Calculated properties

We ran AM05 on AuCu3-type Pd₃Y and found that its mean atomic volume is 16.7 A^3/atom. As measured, it has a volume of 16.83 Å³/atom (diffraction).
When In₂AuNi (P2/m) is calculated with MACE-MPA-0 (machine-learned potential), the mean atomic volume is 20.4 A^3/atom.
We ran DFT-PBEsol on InNaO (P4/mmm) and found that its mean atomic volume is 16.6 A^3/atom.
We ran rVV10 on Re₄S₂Se₃Te₃ (P3m1) and found that its mean atomic volume is 22.1 A^3/atom.
We ran DFT-PBE on Ni₂Pt₂Co₂FeMn (P4/mmm) and found that its mean atomic volume is 12.6 A^3/atom.
When Pd (Cmcm) is calculated with GFN1-xTB (tight binding), the mean atomic volume is 16.3 A^3/atom. Measurements on Pd (Fm-3m) find a volume of 14.71 Å³/atom (diffraction).
We ran DFT-r2SCAN on orthorhombic Ca₂Si and found that its mean atomic volume is 27.5 A^3/atom.
We ran Vashishta (force field) on SiO₂ (Fd3̄m) ([001] axis strained uniaxially by +2.4%) and found that its mean atomic volume is 17.4 A^3/atom. In experiments on unstrained SiO2 (Fd-3m), the volume is 15.04 Å³/atom (diffraction).
We ran AM05 on ordered ZnSe₀.₅Te₀.₅ (P3m1) and found that its mean atomic volume is 26.2 A^3/atom.
When ordered Sc₀.₅In₀.₅N (Amm2) is calculated with rev-vdW-DF2, the mean atomic volume is 12.3 A^3/atom.
We ran Stillinger-Weber (force field) on ordered Cd₀.₅Zn₀.₅Te (R3m) and found that its mean atomic volume is 31.0 A^3/atom.
We ran CHGNet 0.3.0 (machine-learned potential) on β-FeB (Pnma) ([010] axis strained uniaxially by +1.5%) and found that its mean atomic volume is 8.0 A^3/atom. Measurements on unstrained FeB (Pnma) find a volume of 8.23 Å³/atom (300 K, diffraction).
When WCa₂TeO₈ (I4̄) is calculated with DFT-PBEsol, the mean atomic volume is 12.8 A^3/atom.
When rutile-type TeO₂ is calculated with DFT-PBEsol (remark: doubtful), the mean atomic volume is 14.4 A^3/atom. In the lab, TeO2 (P42/mnm) shows a volume of 14.50 Å³/atom (diffraction).
When NiCoFe₂ (P6̄m2) is calculated with PET-OMat-S (machine-learned potential), the mean atomic volume is 10.2 A^3/atom.
When Sn₂PbBaO₆ (P4/mmm) ([110] axis strained uniaxially by +0.8%) is calculated with DFT-PBEsol, the mean atomic volume is 13.8 A^3/atom.
When WS₃ (P4/nmm) (4 GPa) is calculated with PET-OMat-S (machine-learned potential), the mean atomic volume is 25.8 A^3/atom.
We ran DFT-PBEsol on Sn₂ZnCdCu₄S₈ (P4̄2m) (+1% (001) biaxial strain) and found that its mean atomic volume is 20.2 A^3/atom.
When NiFeO₂ (C2/m) (-1% (100) biaxial strain) is calculated with MACE-MPA-0 (machine-learned potential), the mean atomic volume is 10.1 A^3/atom.
We ran DFT-r2SCAN on ordered PbSe₀.₅Te₀.₅ (Pm) (-3% (010) biaxial strain) and found that its mean atomic volume is 31.0 A^3/atom.
We ran SevenNet-l3i5 (machine-learned potential) on NbHfO₄ (Pc) and found that its mean atomic volume is 11.2 A^3/atom.
We ran DFT-PBEsol on TiZrSr₂O₆ (I4/m) and found that its mean atomic volume is 12.7 A^3/atom.
When NiCO₃ (R3̄c) (magnetic moments reversed on every other (101̄0) plane) is calculated with DFT-r2SCAN, the mean atomic volume is 8.9 A^3/atom. When NiCO3 (R-3c) is measured, the volume is 8.98 Å³/atom (diffraction).
When MnFe2Al (I4/mmm) (-0.75% biaxial strain in the (100) plane) is calculated with SevenNet-l3i5 (machine-learned potential), the mean atomic volume is 11.4 A^3/atom.